DFT (r2SCAN) predicts that HfZrTi2Ni4Si4 (Cm) (+1.6% uniaxial strain along [100]) has an atomic volume of 14.5 Å^3/atom.
PET-OMat-S (machine-learned potential) gives Cr<sub>4</sub>MgGa (P4/nmm) (remark: not the ground state) a VRH shear modulus G of 65.32 GPa, a polycrystalline Young's modulus (Hill) of 157.9 GPa, an elastic stiffness constant C<sub>11</sub> of 189.8 GPa, an elastic stiffness constant C<sub>12</sub> of 53.82 GPa, an elastic stiffness constant C<sub>13</sub> of 43.26 GPa and an elastic stiffness constant C<sub>33</sub> of 158.6 GPa.
DFT (r2SCAN) predicts that Nb<sub>5</sub>CoSi<sub>2</sub> (P-4m2) has a heat of formation of -0.34 eV per atom.
PET-OMat-S (machine-learned potential) gives Rh<sub>8</sub>Cu (I4/mmm) an elastic stiffness constant C<sub>44</sub> of 143.6 GPa, a Poisson's ratio (Voigt–Reuss–Hill average) of 0.280, a longitudinal wave velocity of the polycrystalline aggregate of 5.685 km s⁻¹, a transverse sound velocity v<sub>t</sub> of the polycrystalline aggregate of 3.142 km s⁻¹ and a Debye temperature from elastic constants of 433.8 K.
PET-MAD-S 1.6 (machine-learned potential) predicts that AuCuSb (P2<sub>1</sub>3) has an atomic volume of 19.4 Å^3/atom.
PET-OMat-S (machine-learned potential) gives BeCu<sub>2</sub>SiTeSe<sub>3</sub> (Pm) a transverse sound velocity v<sub>t</sub> of the polycrystalline aggregate of 1.978 km s⁻¹ and a Debye temperature from elastic constants of 236.8 K.
HSEsol gives TiPdNi<sub>4</sub> (F-43m) a DOS within ~0.2 eV of E<sub>F</sub> of 0.413 states/eV per atom.
hybrid DFT (HSE06) gives Mo<sub>3</sub>Ru<sub>4</sub>Ti (I4/mmm) a DOS within ~0.2 eV of E<sub>F</sub> of 0.343 states/eV per atom, a VRH shear modulus G of 109.4 GPa, a polycrystalline Young's modulus (Hill) of 290.5 GPa, an elastic stiffness constant C<sub>11</sub> of 399.6 GPa, an elastic stiffness constant C<sub>12</sub> of 219.1 GPa and an elastic stiffness constant C<sub>13</sub> of 217.2 GPa.
hybrid DFT (HSE06) gives barium dicarbide (C2/m) (with the lattice vectors of CaC<sub>2</sub>) a theoretical direct band gap of 2.394 eV and a reciprocal of the direction-averaged inverse hole effective mass of 1.229 m_0.
hybrid DFT (HSE06) predicts that YSc<sub>3</sub>O<sub>6</sub> (R-3) has a cell length a of 5.539 Å, a c-axis lattice parameter of 14.87 Å, a volumetric mass density of 4.032 g/cm^3 and an average nearest-neighbor distance of 2.084 Å.
DFT (PBEsol) gives V<sub>2</sub>WO<sub>8</sub> (P1) (P1 configuration, 30% heteroatomic pairs) a heat of formation of -2.26 eV per atom.
r2SCAN+D3(BJ) predicts that magnesium metagermanate (P2<sub>1</sub>/m) (pressure: 4 GPa) has a theoretical direct band gap of 3.987 eV. When MgGeO3 (Pbca) at ambient pressure is measured, the optical gap is 5.68 eV (polycrystal, 295 K, diffuse reflectance).
DFT (LDA) gives Mg6Ir2Ag (P-3m1) a DOS within ~0.2 eV of E<sub>F</sub> of 0.427 states/eV per atom.
DFT (PBEsol) predicts that CuCo<sub>2</sub>Sn<sub>2</sub> (Pmma) ((100) plane strained biaxially by +1.6%) has a cell length a of 5.115 Å, a cell parameter along the b axis of 4.131 Å, a c-axis lattice parameter of 7.191 Å, a volumetric mass density of 9.155 g/cm^3, an average nearest-neighbor distance of 2.547 Å and a shortest center-to-vertex distance in the Sn coordination polyhedron of 2.532 Å.
DFT (PBEsol) gives trirutile lithium hexafluorotitanate a cell length a of 4.635 Å, a c-axis lattice parameter of 8.909 Å, a volumetric mass density of 3.049 g/cm^3, an average nearest-neighbor distance of 1.905 Å, a shortest center-to-vertex distance in the F coordination polyhedron of 1.875 Å and a longest F–X distance (X = first-shell neighbor) of 2.075 Å. In the lab, it shows a = 4.63 Å (trirutile).
MN12-SX gives TaWSSe<sub>3</sub> (P-3m1) (pressure: 8 GPa) a theoretical VBM–CBM gap of 0.00 eV.
DFT (LDA) gives NbW<sub>2</sub>Pt<sub>2</sub>Al<sub>4</sub> (C222) (pressure: 8 GPa) (remark: doubtful: the average over energy may be far from the value at the Fermi level itself, and can even change the other way) a DOS within ~0.2 eV of E<sub>F</sub> of 0.690 states/eV per atom.
hybrid DFT (HSE06) predicts that Al<sub>3</sub>B<sub>3</sub>Sb<sub>4</sub>As<sub>2</sub> (P3m1) ((0001) plane strained biaxially by -2.4%) has a theoretical VBM–CBM gap of 0.00 eV.
DFT (r2SCAN) predicts that Cs<sub>2</sub>TaOBr<sub>5</sub> (I4mm) has a heat of formation of -1.94 eV per atom.
HSE06+D3 gives rhombohedral Bi2Se3 (R-3m) (+1.5% uniaxial strain along [1-100]) a cell length a of 4.176 Å, a c-axis lattice parameter of 29.36 Å, a volumetric mass density of 7.425 g/cm^3, an average nearest-neighbor distance of 2.886 Å, a shortest center-to-vertex distance in the Bi coordination polyhedron of 2.840 Å and a longest Bi–X distance (X = first-shell neighbor) of 3.076 Å. Experiment gives unstrained Bi2Se3 (R-3m) a = 4.14, c = 28.59 Å and a density of 7.51 g/cm³ (298 K).
DFT (PBEsol) gives Pt<sub>4</sub>CoAl<sub>5</sub> (P4/mmm) (shear strain of +4.5% between the [001] and [100] directions) a DOS within ~0.2 eV of E<sub>F</sub> of 0.379 states/eV per atom, a degree of spin polarisation around E<sub>F</sub> of 2.08 %, a largest single-site spin moment (m<sub>max</sub>) of 0.683 μ_B, an energy relative to the unstrained structure of 8.330 meV per atom and a stress in shear of 4.209 GPa.
SOGGA predicts that TaCo (Pm-3m) ((001) plane strained biaxially by -1%) (remark: not the ground state) has an orbital magnetic moment of the most magnetic element of 0.090 μ_B, an energy relative to the unstrained structure of 1.727 meV per atom and a mean in-plane stress σ<sub>∥</sub> (positive = tensile) of 0.379 GPa.
hybrid DFT (HSE06) predicts that elemental tantalum (Im-3m) has a DOS within ~0.2 eV of E<sub>F</sub> of 1.068 states/eV per atom and an average Fermi velocity of 7.089 10⁵ m/s.
DFT (r2SCAN) predicts that PtNb2Te6 (C2/m) (remark: doubtful: it includes the strain energy of another functional's geometry) has a heat of formation of -0.47 eV per atom.
DFT (PBEsol) predicts that LaYLiAl (P4mm) has a heat of formation of -0.17 eV per atom.
HISS+SOC gives NaGaSTe (Ima2) (pressure: 4.5 GPa) a theoretical direct band gap of 2.347 eV and a reciprocal of the direction-averaged inverse hole effective mass of 0.606 m_0.
non-SCC DFTB (tight binding) gives SiO2 (P6322) (-2.4% uniaxial strain along [0001]) an energy relative to the unstrained structure of 6.027 meV per atom and a σ<sub>uniaxial</sub> (tensile > 0) of -5.378 GPa.
r2SCAN+D3(BJ) predicts that C<sub>12</sub>H<sub>14</sub>N<sub>4</sub>O<sub>6</sub>Cd (P-1) has a volumetric mass density of 1.974 g/cm^3, an average nearest-neighbor distance of 1.183 Å, a cell length a of 4.926 Å, a cell parameter along the b axis of 6.364 Å, a c-axis lattice parameter of 12.62 Å and an average of the 6 shortest interatomic distances from the Cd site of 2.313 Å.
EAM (force field) gives WTa<sub>5</sub>Al<sub>2</sub> (P-4m2) (remark: without LO-TO splitting) a maximum zone-center phonon frequency (no LO-TO splitting) of 259 cm^-1.
hybrid DFT (HSE06) gives Fe3DyB2 (P6/mmm, #191) a DOS within ~0.2 eV of E<sub>F</sub> of 0.268 states/eV per atom, a degree of spin polarisation around E<sub>F</sub> of 24.33 % and a largest single-site spin moment (m<sub>max</sub>) of 4.801 μ_B.
DFT (PBEsol) gives YScGa<sub>2</sub>O<sub>6</sub> (P-3) an electron band mass of 0.40 m_0.
DFT (r2SCAN) gives SbTeSe<sub>3</sub> (P2<sub>1</sub>/m) (pressure: 6 GPa) a DOS within ~0.2 eV of E<sub>F</sub> of 0.149 states/eV per atom.